Calculated properties

With SevenNet-0 (machine-learned potential), we obtain for cubic GaMn3N (space group Pm-3m, no. 221) a volume of 10.8 Å³/atom. Measurements on it find a volume of 11.85 Å³/atom (diffraction).